DFT results

| crystal | symmetry | system | functional | result | observed |
|---|---|---|---|---|---|
| orthorhombic Zr4RuCu | No. 65 | - | DFT-r2SCAN | second-order elastic constant C11 197 GPa; second-order elastic constant C12 102 GPa; second-order elastic constant C13 100 GPa; second-order elastic constant C22 184 GPa; second-order elastic constant C23 99.6 GPa; second-order elastic constant C33 198 GPa | - |
| hexagonal Ba3SrGa3 | No. 194 | - | DFT-r2SCAN | 5p-projected electron count per Ba site in the occupied bands 5.9; centroid of the occupied Ba 5p PDOS (EF = 0) -14.11 eV; 4s-projected electron count per Ga site in the occupied bands 1.4; centroid of the occupied Ga 4s PDOS (EF = 0) -5.71 eV; 4p-projected electron count per Ga site in the occupied bands 3.0; centroid of the occupied Ga 4p PDOS (EF = 0) -1.39 eV | - |
| GdO(OH) | P21/m | 155Gd Mössbauer spectrum | DFT-r2SCAN | isomer shift δ at the Gd site referred to a source embedded in SmPd3 0.52 mm/s; Gd Mössbauer quadrupole coupling constant e²qQ -1.59 mm/s; principal EFG component Vzz at the Gd site -3.60 ×10²¹ V/m²; quadrupole asymmetry parameter for gadolinium 0.11 | - |
| BaPd5P2 | Immm | - | DFT-r2SCAN | principal EFG component Vzz at the Ba site -3.90 ×10²¹ V/m²; quadrupole asymmetry parameter for barium 0.50; magnitude of the Ba quadrupole coupling constant 22.3 MHz; highest nuclear quadrupole resonance frequency of barium 11.6 MHz; principal EFG component Vzz at the P site -5.27 ×10²¹ V/m²; quadrupole asymmetry parameter for phosphorus 0.73 | - |
| Ti2TaC2 | C2/c | - | DFT-r2SCAN | interband contribution to ε2 at 3 eV 12; interband contribution to ε2 at 5 eV 11 | - |
| orthorhombic Ta2WMn | No. 51 | - | DFT-r2SCAN | mean imaginary part of the interband dielectric function from 800 to 2500 nm 34 | - |
| C3H4EuN4O3 | P21/c | - | r²SCAN+rVV10 | absolute difference between majority- and minority-spin VBM energies 4.61 eV; opposite-spin conduction band edge above the CBM 0.09 eV | - |
| tetragonal CePt2Si2 | No. 129 | - | DFT-r2SCAN | Fermi-level DOS including spin-orbit effects 0.62 per eV per atom | - |
| monoclinic MgMoO4 | No. 13 | - | r²SCAN shifted to the HSE06 gap | long-wavelength refractive index 2.16; high-frequency dielectric constant 4.67; n(589 nm) 2.25; long-wavelength birefringence 0.058; birefringence (λ = 589 nm) 0.051; Abbe number Vd 18 | MgMoO4 (C2/m): refractive index = 1.83 (powder, at 589 nm, middle principal value, grain immersion in white light) |
| orthorhombic Fr2Fe3S4 | No. 72 | - | r²SCAN+rVV10 | energy above the hull (EAH) 18 meV per atom; ρ 5.51 g cm⁻³; DFT+SOC formation energy -0.928 eV atom⁻¹ | - |
| tetragonal ScPdSn4 | No. 140 | - | DFT-r2SCAN | mean atoms-in-molecules (AIM) charge on Sc 1.45 e; mean atoms-in-molecules (AIM) charge on Pd -0.76 e; mean atoms-in-molecules (AIM) charge on Sn -0.17 e | - |
| tetragonal YUPt6 | No. 123 | - | DFT-r2SCAN | abs(m_spin) on U (SOC) 1.38 μ_B; net spin magnetisation including spin-orbit coupling 1.40 μB per formula unit | - |
| tetragonal Na2CeYF8 | No. 119 | - | r²SCAN+U | electron DOS effective mass 25 m_e; effective density of states in the conduction band at 300 K 3.2e+21 per cm³; splitting between the lowest CB and the next like-spin CB 0.01 eV; E_CBM(opposite spin) − E_CBM 0.87 eV; valence band DOS mass 32 m_e; hole effective density of states (Nv) at 300 K 4.4e+21 per cm³ | - |
| natisite-type Li2VSiO5 | - | - | r²SCAN+U shifted to the HSE06 gap | long-wavelength refractive index 1.79; high-frequency dielectric constant 3.21; n(589 nm) 1.82; long-wavelength birefringence 0.116; birefringence (λ = 589 nm) 0.123; Abbe number Vd 46 | - |
| rhombohedral Y2Cu7 | No. 166 | - | DFT-r2SCAN | interband contribution to ε2 at 3 eV 8.1; interband contribution to ε2 at 5 eV 6.8 | - |
| face-centered cubic La | - | - | DFT-r2SCAN | σ_abs/V for a small spherical nanoparticle in water at λ = 400–700 nm 13 μm²/μm³; σ_abs/V for a small spherical nanoparticle in water at λ = 700–1350 nm 2.8 μm²/μm³ | - |